DFT results

DFT (r2SCAN) predicts that CaF2 (Fm-3m, #225) (+3% biaxial strain in the (110) plane, other dimensions held) has a calculated smallest direct gap of 7.881 eV. In experiments on unstrained CaF2 (Fm-3m), the smallest direct gap is 12.1 eV (far-UV reflectance).

r2SCANh gives K3ClI2 (P-3m1) a calculated smallest direct gap of 4.964 eV.

r2SCANh gives Mg2ZnO3 (P42/mmc) a calculated smallest direct gap of 3.357 eV.

HSE06+D3(BJ) gives ThAg2Br6 (P-31m, #162) a calculated smallest direct gap of 4.390 eV, a shear modulus (Hill average) of 7.79 GPa, a Young's modulus (Hill average) of 20.60 GPa, an elastic constant C11 of 33.18 GPa, an elastic constant C12 of 15.14 GPa and an elastic constant C13 of 12.06 GPa.

B3PW91 gives 1T-HfS2 a calculated smallest direct gap of 3.243 eV.

MS1 gives Ga4As2PSb (I-4, #82) a calculated smallest direct gap of 0.694 eV.

hybrid DFT (HSE06) predicts that LaCN2F (Cmcm) has a calculated smallest direct gap of 3.966 eV.

DFT (r2SCAN) predicts that Zn2HgCdSe4 (R3m, #160) has a calculated smallest direct gap of 0.516 eV.

hybrid DFT (HSE06) gives Pb2CaI6 (C2/m, #12) a calculated smallest direct gap of 3.399 eV.

hybrid DFT (HSE06) predicts that 4H-ZnS (+1% uniaxial strain along [11-20]) has a calculated smallest direct gap of 3.395 eV. In experiments on unstrained ZnS (4H, P63mc), the band gap is 3.85 eV.

PBE0 predicts that Ta2S5 (C2/c, #15) has a calculated smallest direct gap of 1.717 eV.

hybrid DFT (HSE06) gives Si (C2/m, #12) (+1.5% biaxial strain in the (001) plane) a calculated smallest direct gap of 0.936 eV. In experiments on unstrained Si (Fd-3m), the smallest direct gap is 3.4 eV (298 K, at Γ).

hybrid DFT (HSE06) gives WMo3O12 (Cm, #8) (+2.4% biaxial strain in the (001) plane) a calculated smallest direct gap of 2.886 eV.

DFT (r2SCAN) predicts that AlGa2In2As5 (Imm2, #44) has a calculated smallest direct gap of 0.766 eV.

MS-B86bl predicts that Au3Rb2KCs3Br3 (Cm, #8) (on the lattice of Cs3KRb2Au3Cl3) has a calculated smallest direct gap of 3.384 eV.

hybrid DFT (HSE06) predicts that Ca2SSe (P4/mmm, #123) (on the lattice of Sr2SSe) has a calculated smallest direct gap of 3.531 eV.